When NbScC2 (space group R-3m) (-0.5% (0001) biaxial strain) is calculated with PBE, the volume per atom is 11.7 Å³/atom.
When W7Mo (space group C2/m) (+1% biaxial strain in the (001) plane) is calculated with EAM (force field), the volume per atom is 16.1 Å³/atom.
When Rb (space group Fm-3m) is calculated with PBE, the volume per atom is 74.1 Å³/atom. When Rb (Im-3m) is measured, the volume is 87.10 Å³/atom (5 K, diffraction).
When Ge7Si3 (space group R3m) (at 1 GPa) is calculated with PBE, the volume per atom is 22.3 Å³/atom.
When Li3Ge2 (space group P4/mbm) is calculated with r²SCAN, the volume per atom is 16.6 Å³/atom.
We ran PBEsol on LaSr (space group P-6m2) and found that its volume per atom is 41.4 Å³/atom.
We ran PBE on Ga2CrO4 (space group Fd-3m) (remark: not the ground state) and found that its volume per atom is 11.1 Å³/atom.
When Zr2ScNaO6 (space group Pmm2) is calculated with PBEsol, the volume per atom is 13.8 Å³/atom.